Crystal, Space group, Functional, Result, observed
Na2PtSe2 (sodium platinum selenide), No. 65, r2SCAN+rVV10, magnetic moment 0.0 μB per atom, -
Fe-Ir-Ga compound Fe3Ir3Ga2, No. 122, r2SCAN, largest atomic moment 3.18 μB; magnetisation 1.06 T; size of the spin polarisation at Fermi level 29 %; lead of parallel spins over the best other order 183 meV per magnetic atom, -
TlICl4, Cccm, r2SCAN, density 3.30 g/cm³; cohesive energy 2.05 eV/atom, -
RbAgPO4, No. 13, r2SCAN, magnetic moment 0.0 μB per atom, -
MnO (manganese oxide), No. 31, r2SCAN+U, density 4.35 g/cm³; energy above competing phases 24 meV/atom, MnO (Fm-3m): density 5.3 g/cm³
Sr2SiO3Br2, No. 87, r2SCAN, magnetic moment 0.0 μB per atom, -
K2CoPdF6 (potassium cobalt palladium fluoride), No. 123, r2SCAN+U, calculated least direct gap 1.92 eV, -
BaSrRu2O6, I4/mmm, r2SCAN, largest atomic moment 1.12 μB; magnetisation 0.37 T; size of the spin polarisation at Fermi level 85 %; lead of parallel spins over the best other order 85 meV per magnetic atom, -
RaPtI6 (radium platinum iodide), No. 216, r2SCAN+rVV10, calculated band gap 0.3 eV, -
KScBr4 (potassium scandium bromide), No. 36, r2SCAN, formation energy -1.9 eV per atom, -
hexagonal La2O3, P-3m1, HSE06, volume 16 Å³ per atom, La2O3 (Ia-3): volume 18.62 Å³/atom (diffraction)
RbMnN2 (rubidium manganese nitride), No. 227, r2SCAN, formation energy -0.3 eV per atom, -
Tl4OF2, No. 122, r2SCAN+rVV10, volume 23 Å³ per atom, -
RbTlPbO2 (rubidium thallium lead oxide), No. 12, HSE06, calculated band gap 1.7 eV, -
Rb2Pt, Fm-3m, HSE06, calculated band gap 2.3 eV, -
K2Na3TlO4 (potassium sodium thallium oxide), No. 11, r2SCAN, density 4.15 g/cm³; energy above competing phases -14 meV/atom; cohesive energy 3.16 eV/atom, -